We ran DFT (r2SCAN) on Ti2P3 [P63/mmc] (no spin) and found that its mass density is 4.08 g/cm³, its cohesive energy per atom is 4.66 eV atom⁻¹ and its DOS(E$_F$) is 0.674 per eV per atom.
When Ga$_4$Ge$_9$P$_{10}$Te$_3$ [Pm-3] is calculated with r²SCAN+rVV10, the formation energy is -0.11 eV atom⁻¹.
We ran a hybrid's calculation of manganese's light (HSE06 ΔSCF on r²SCAN+U's structure, scaled to measurement) on calcite (CaCO$_3$) and found that its luminescence energy of divalent manganese is 2.04 eV.
We ran DFT (r2SCAN) on a (1 0 0)-oriented surface of Sc$_3$HfCu$_8$ [P4/mmm] and found that its E$_{surf}$ is 1.50 J/m^2.
When a (0 0 1)-oriented surface of Ru$_5$ZnAl$_7$ [I4mm] is calculated with DFT-PBEsol, the E$_{surf}$ is 1.14 J/m^2.
When NdBCS [Cmce] is calculated with DFT (r2SCAN), the mass density is 5.54 g/cm³ and the energy above the convex hull of competing phases is 26 meV atom⁻¹.
When a (2 1 0)-oriented surface of BaSe$_2$ [Pa-3] is calculated with r²SCAN+rVV10, the E$_{surf}$ is 0.42 J/m^2.
When a (0001)-oriented surface of Ti$_5$Ge$_2$Ta$_2$N$_{10}$ [P-3m1] is calculated with DFT (r2SCAN), the electron work function is 5.45 eV.
When Tl3LuIn2Se6 [C2/m] is calculated with DFT (r2SCAN), the formation energy is -0.93 eV atom⁻¹.
We ran PBE0 on Lu$_3$YO$_6$ [R-3] and found that its magnetization M is 0.00 μB/atom.
When MoGaAl [Amm2] is calculated with DFT (r2SCAN), the shear elastic modulus is 110 GPa and the tensile modulus is 270 GPa.
We ran DFT (r2SCAN) on Rb2Ir3Ge2As [Cmcm] and found that its calculated band gap is 0.00 eV.